Ag2ClF in P4/mmm | r2SCAN+rVV10 | m_e* 0.34 mₑ
Na5LiF6 in C2/m, -1% [100] uniaxial strain | PBEsol | m_e* 0.58 mₑ
Ge3HfSn2O9 in P4mm | LDA | m_e* 0.52 mₑ
Rb3CrF6 in I4/mmm | PBEsol (remark: doubtful) | m_e* 1.20 mₑ
ordered Hf0.5Ti0.5O2 in Pnc2, under biaxial strain of -1.2% in the (001) plane | LAK (remark: doubtful) | m_e* 2.07 mₑ
calcium selenate in P6_222 | PW91 | m_e* 0.59 mₑ
RbInTi2O6 in I-42m, under an applied pressure of 4 GPa | PBE | m_e* 0.47 mₑ
ordered Ge0.5Si0.5O2 in P2_1, under an applied pressure of 2 GPa | LDA | m_e* 0.52 mₑ
LiTaN2 in R-3m | PBE | m_e* 0.68 mₑ
ordered SnS1.5Se0.5 in P3m1, under biaxial strain of -3.6% in the (0001) plane | r2SCAN+D3(BJ) | m_e* 0.36 mₑ
Ga4B3P7 in Cm, +3% uniaxial strain along [001] | LDA | m_e* 0.32 mₑ
GeSi9 in R3m | PBEsol | m_e* 0.26 mₑ
rock-salt silver(I) chloride in Fm-3m | WC+SOC | m_e* 0.25 mₑ [expt.: electron mass 0.3988 m_e (cyclotron resonance)]
scandia in R3m, +2.4% [11-20] uniaxial strain | r2SCAN (remark: doubtful) | m_e* 0.87 mₑ
TaNb2AsO10 in Pm, under an applied pressure of 8 GPa | r2SCAN | m_e* 0.71 mₑ
In6WO12 in R-3 | PBE | m_e* 0.25 mₑ
CdHgCl4 in C2/m | BLYP+D3 | m_e* 0.40 mₑ
SrPbHf2O6 in Fm-3m | PBEsol | m_e* 0.36 mₑ
ordered W0.5Mo0.5O2 in Cm | r2SCAN (remark: doubtful) | m_e* 0.64 mₑ
HfZr2GeO8 in P-4m2 | PBEsol | m_e* 0.34 mₑ
In2Ga3AsN4 in P1 | PBEsol (remark: doubtful: the gap is so narrow that the bands may be inverted) | m_e* 0.03 mₑ
HfSiO4 in P21, -3% biaxial strain in the (001) plane | r2SCAN | m_e* 0.64 mₑ
ordered CdSe0.5S0.5 in Pmn2_1, under biaxial strain of +0.5% in the (001) plane | PBE | m_e* 0.08 mₑ
trigonal tellurium in P3_121, under biaxial strain of +0.5% in the (0001) plane | r2SCAN | m_e* 0.10 mₑ [expt.: unstrained Te (P3121): electron mass 0.08 m_e (density-of-states)]